Calculated properties

According to evGW0 from r²SCAN, dimorphite (As4S3) has a least direct gap by evGW0 of 3.59 eV.

At the r²SCAN+U, at the ground state's structure level, NaY(PO4)F in C2/m shows an estimated depth of Ce³⁺'s 5d level below the conduction band of 1.05 eV.

At the r²SCAN+rVV10 level, LaI3 in No. 63 shows a net magnetic moment of 0.00 μB/atom.

According to r2SCAN meta-GGA, the (331) surface of Pd2AgAl in Fm-3m has a surface energy of 1.36 J/m2.

According to r2SCAN meta-GGA, Sc2MgGa2 in No. 127 has a net magnetic moment of 0.00 μB/atom.

At the r²SCAN+rVV10 level, the (11-20) surface of rhombohedral BiAlO3 in R3c (remark: perhaps lowered by a distortion) shows a surface energy of 1.54 J/m2.

At the r2SCAN meta-GGA level, the (100) surface of LaCu3Fe4O12 in Im-3 shows a surface energy of 1.31 J/m2.

According to r2SCAN meta-GGA, the Zr2PtAl3 (01-15) surface in No. 166 has a work function of 4.00 eV.

According to r2SCAN meta-GGA, Sc6O in P-31m has a largest atomic moment of 0.19 μB, a magnetisation of 0.00 T, a size of the spin polarisation at Fermi level of 0.00 % and a lead of parallel spins over the best other order of -4.5 meV per magnetic atom.

According to r²SCAN+rVV10, the In32CP31 (210) surface in No. 215 has a surface energy of 1.09 J/m2.

At the r2SCAN meta-GGA level, the (101) surface of SrZnF4 in I41/a shows a surface energy of 0.61 J/m2.

According to r²SCAN+rVV10, CaNdBi in I4/mmm has a formation energy of -0.87 eV/atom.

At the r²SCAN+rVV10 level, the Ga7AlSe20 (10-1) surface in No. 8 (remark: may be polar) shows a surface energy of 0.25 J/m2.

According to the study of a defect (r²SCAN, against HSE06's band edges), antimony substituting for silicon in X2-Y2SiO5 in No. 15 has a defect's formation energy in mid-gap, under the growth that favours it of 2.50 eV.

According to r²SCAN+rVV10, P4S5 in No. 11 has a shear modulus of 9 GPa and a Young's modulus of 22 GPa.

According to HSE06 hybrid DFT, Na3VO4 in No. 31 has a theoretical least direct gap of 5.82 eV.

At the r2SCAN meta-GGA level, MnCoAs in No. 62 shows a shear modulus of 66 GPa and a Young's modulus of 160 GPa.

At the r2SCAN meta-GGA level, CoGa15Si16O48 in P31m shows a shear modulus of 75 GPa and a Young's modulus of 194 GPa.

According to r²SCAN+rVV10, NbV3O10 in P-4m2 has a formation energy of -2.52 eV/atom.

At the r²SCAN+rVV10 level, Ag2HgSiSe3S in No. 8 shows a net magnetic moment of 0.00 μB/atom.

At the r²SCAN+rVV10 level, the (110) surface of Na2In2SiS6 in Cc (remark: perhaps lowered by a distortion) shows a surface energy of 0.47 J/m2.

At the r2SCAN meta-GGA level, YMn4Si2 in Cmmm shows a formation energy of -0.43 eV/atom.

According to r²SCAN+rVV10, RbKAg2 in No. 63 has a density of 3.27 g/cm³, an energy above competing phases of 104 meV/atom, a cohesive energy of 1.92 eV/atom and a states at Fermi level of 0.30 per eV per atom.

At the r2SCAN meta-GGA level, the FeIr3Al4 (110) surface in No. 123 (remark: on (110), with the saddle 0.10 eV below the gas) shows a barrier to splitting gaseous H2O in r2SCAN of 0.00 eV.

At the r2SCAN meta-GGA level, RuGe63 in No. 215 shows a shear modulus of 54 GPa and a Young's modulus of 130 GPa.

According to r²SCANh, Sr4Sn5GeO16 in No. 8 has a theoretical band gap of 3.39 eV.

At the the study of adsorption in HSE06 (starting from r²SCAN's structures) level, the NbRu6Al5 (001) surface in No. 71 shows an adsorption energy of H by HSE06 of -0.91 eV, an adsorption energy of CO by HSE06 of -2.231 eV and an adsorption energy of H less that of CO by HSE06 of 1.32 eV.

According to r2SCAN meta-GGA, Ga7Re(BF4)8 in No. 1 (remark: the magnetic order is undecided) has a net magnetic moment of 0.12 μB/atom.

At the r²SCAN+rVV10 level, In7AlAs8 in No. 216 shows a density of 5.42 g/cm³, an energy above competing phases of 8 meV/atom and a cohesive energy of 3.30 eV/atom.

According to HSE06 hybrid DFT, Lu15InV16O64 in No. 119 has a theoretical band gap with spin-orbit coupling of 4.49 eV.

According to HSE06 hybrid DFT, Rb3NaMo2O8 in No. 164 has a theoretical band gap of 6.11 eV. In the lab, it shows an optical gap of 4.84 eV (UV-vis-NIR diffuse reflectance edge).

At the HSE06 hybrid DFT level, Gd3Al5O12 in No. 230 shows a theoretical least direct gap of 5.99 eV and a theoretical band gap with spin-orbit coupling of 5.97 eV. As measured, Gd3Al5O12 (Ia-3d) has an optical gap of 5.87 eV (garnet, UV/vis absorption).